DFT results

Calculations on a 2D form of ordered InSe₀.₅S₀.₅ with HSE06 (remark: doubtful) yield a valence band maximum below the vacuum level of 6.6 eV.
Calculations on CaF₂ (010) [Pmc2₁] (8.3 Å film) with r²SCAN yield a valence band maximum below the vacuum level of 8.3 eV. Experiment gives CaF2 (Fm-3m) an ionisation energy of 11.96 eV (printed as work function, Fermi energy plus half the gap).
With GGA-PBEsol, we obtain for the (100) surface of MgCd4Se5 [I-4m2] (6.4 Å film) a valence band maximum below the vacuum level of 5.6 eV.
With WC, we obtain for ferroelectric orthorhombic HfO₂ (010) (15.0 Å film) a valence band maximum below the vacuum level of 7.1 eV.
With LDA, we obtain for a 2D form of epsilon-GaSe (3 layers) a valence band maximum below the vacuum level of 5.5 eV. As measured, GaSe (P-6m2) has an ionisation energy of 5.4 eV (ultraviolet photoemission in ultrahigh vacuum).
With GGA-PBEsol, we obtain for TiO₂-B (110) (10.7 Å film) a valence band maximum below the vacuum level of 7.3 eV. Measurements on TiO2 (P42/mnm) find an ionisation energy of 8.2 eV ((110) face).
Calculations on a 2D form of HfSSe [P2/m] (2 layers) with LDA yield a valence band maximum below the vacuum level of 5.9 eV.
Calculations on the (001) surface of β-SnF2 [P212121] (16.5 Å film) with GGA-PBE yield a valence band maximum below the vacuum level of 5.5 eV.
Calculations on ordered HgSe₀.₅Te₀.₅ (112̄0) [P3m1] (4.6 Å film) with GGA-PBE yield a valence band maximum below the vacuum level of 5.4 eV.
With GGA-PBE, we obtain for ordered Ga₀.₅Al₀.₅N (112̄0) [P3m1] (6.3 Å film) a valence band maximum below the vacuum level of 5.8 eV.
Calculations on a sheet of Hf2SSe2Te with optB88-vdW yield a valence band maximum below the vacuum level of 5.2 eV.
With HSE06, we obtain for GeSc₂Te₄ (100) [I4̄m2] (8.7 Å film) a valence band maximum below the vacuum level of 4.9 eV.